Simulation summary

Formula	Space group	Case	Functional	Remark	ω_max(Γ) [1/cm]	lab value
TiMnFe4	F-43m	-	SevenNet-0 (machine-learned potential)	without LO-TO splitting	404	-
Co1 Ni1 Pt6	I4/mmm	-	MACE-MPA-0 (machine-learned potential)	without LO-TO splitting	226	-
Ir1 Mn3	I4/mmm	-	PET-OMat-S (machine-learned potential)	without LO-TO splitting	236	-
Co1 Mn1 Nb1 Si2	I-4m2	-	r²SCAN	not the ground state; doubtful; without LO-TO splitting	536	-
C1 Mg2 N1 Ti4	P-3m1	-	PET-OMAD-S (machine-learned potential)	without LO-TO splitting	681	-
Ag1 Cu3 Ge2 S4 Se2	P1	-	PET-OMat-S (machine-learned potential)	without LO-TO splitting	376	-
galena (lead monosulfide)	-	+1% biaxial strain in the (110) plane	PET-MAD-S 1.6 (machine-learned potential)	without LO-TO splitting	75	unstrained PbS (Fm-3m): highest zone-centre phonon 65.04 cm⁻¹ (300 K, zone-centre TO phonon)
C1 Cr1 N4 Zr4	Imm2	-	MACE-MPA-0 (machine-learned potential)	without LO-TO splitting	554	-
As1 In2 Sn1	P6_3/mmc	-	HSE	without LO-TO splitting	140	-
BeO	P42/mnm	-	DFT-LDA	without LO-TO splitting	997	BeO (bromellite, P63mc): highest zone-centre phonon 1097 cm⁻¹ (Raman)
Ni1 Ta5	Cmmm	-	EAM (force field)	without LO-TO splitting	171	-
Li3PO4	Pnma	+3% biaxial strain in the (010) plane, other dimensions held	GGA-PBEsol	without LO-TO splitting	1098	unstrained Li3PO4 (Pnma): highest zone-centre phonon 1153 cm⁻¹ (powder, infrared absorption)
UBC (uranium boron carbide)	Cmcm	+1.6% biaxial strain in the (001) plane	r²SCAN	without LO-TO splitting	921	-
Ba1 Br1 H1 Se1	P6_3mc	-	HSE	without LO-TO splitting	2465	-
Ba1 Bi2 O4	R-3m	-	vdW-DF2	without LO-TO splitting	597	-
Ga1 Ni3 Se8 V1	R3m	-	PET-OMat-S (machine-learned potential)	without LO-TO splitting	303	-
Al2 Lu6 O1	Fm-3m	-	MACE-MPA-0 (machine-learned potential)	without LO-TO splitting	275	-
RbKLiSb	P-6m2	-	SevenNet-l3i5 (machine-learned potential)	without LO-TO splitting	257	-
Bi1 Ca1 Cu1	Pnma	-	PET-OMat-S (machine-learned potential)	without LO-TO splitting	201	-
Ni1 Pt1 Rh1	P3m1	-	SevenNet-0 (machine-learned potential)	without LO-TO splitting	278	-
Al1 As3 Ga2	C222	-	PET-OMat-S (machine-learned potential)	without LO-TO splitting	350	-
KSbF6 (potassium antimony hexafluoride)	R-3	on the lattice of KUF6	HISS	without LO-TO splitting	667	-
CuCdGe2As4	I-4	-	MACE-MPA-0 (machine-learned potential)	without LO-TO splitting	236	-
Rh1 Ta5	Cmmm	-	GGA-PBEsol	without LO-TO splitting	194	-
As2 In3 P1	P-3m1	-	GGA-PBEsol	without LO-TO splitting	208	-
LaAlO3 (lanthanum aluminium oxide)	Pm-3m	on the lattice of LaTiO3	PET-OMat-S (machine-learned potential)	without LO-TO splitting	514	-
Pd3 Pt1 Ta4	Fmm2	-	EAM (force field)	doubtful: it relaxed to a cell whose proportions differ from the given one's by over 8%; without LO-TO splitting	202	-
B1 N1 Pb1 Pd1	P4/nmm	-	PET-OMat-S (machine-learned potential)	without LO-TO splitting	1275	-
Cs2Ag2ZrSe4	C222	-	SevenNet-0+D3(BJ) (machine-learned potential)	without LO-TO splitting	234	-
Co1 Ni1 Pt1 Si6	P3m1	-	MACE-MPA-0 (machine-learned potential)	without LO-TO splitting	363	-
VSnO2	R-3m	-	MACE-MPA-0 (machine-learned potential)	without LO-TO splitting	421	-
Al1 Mg1 Pd6	P4/mmm	-	PET-OMAD-S (machine-learned potential)	without LO-TO splitting	255	-